compound & space group & system & theory & remark & result & measured \\
\hline
HfNb3C4 & Pm-3m & interstitial S & r2SCAN & with one C atom pushed out of its site & volume that one added S atom takes up 23.8 Å³ & - \\
Ag2HgSnTe2Se2 & C2, #5 & - & r²SCAN+rVV10 & - & net magnetic moment 0.00 μB per atom & - \\
BaBiBS4 & C2/m, #12 & - & HSE06 & - & calculated least direct gap 2.82 eV & band gap = 2.34 eV (experimental value quoted from Geng et al.) \\
nickel zinc silicide Ni2Zn3Si & Fd-3m, #227 & (111) face & r2SCAN & - & adsorption energy of CO by r2SCAN -1.34 eV & - \\
titanium manganese boride TiMn2B4 & Immm, #71 & - & r2SCAN & - & volume 8.5 Å³ per atom & - \\
Zn7Pt(O2)8 & P-1, #2 & ISPIN = 1 & r2SCAN & - & formation energy -0.73 eV per atom & - \\
Li-Pd compound LiPd7 & Fm-3m, #225 & - & r2SCAN & - & volume 14.6 Å³ per atom & - \\
CuCd2GaS4 & Cm & (11-2) surface & r2SCAN & - & surface energy 0.44 J/m² & - \\
Ni2CrS4 & Imma & (110) surface & r2SCAN & - & adsorption energy of whole CH4 in r2SCAN -0.10 eV & - \\
Ni3Si2O5(OH)4 & P31m & scheme: MBD-FI, parts: layers & HSE06 without dispersion (on r²SCAN+U+rVV10's structures) & - & exfoliation energy in HSE06 without a dispersion term 19.3 meV/Å² & - \\
Pb2GeTeSe2 & P3m1, #156 & (11-20) face & the study of adsorption in HSE06 (starting from r²SCAN+rVV10's structures) & - & adsorption energy of O by HSE06 1.22 eV; adsorption energy of S by HSE06 0.20 eV; adsorption energy of O less that of S by HSE06 1.02 eV & - \\
titanium oxide TiO2 & P-3m1, #164 & - & HSE06 & - & calculated least direct gap 4.60 eV; density 3.15 g/cm³; energy above competing phases 161 meV/atom & TiO2 (anatase, I41/amd): smallest direct gap = 3.5 eV; TiO2 (phase not stated): density = 4.2 g/cm³ (300 K) \\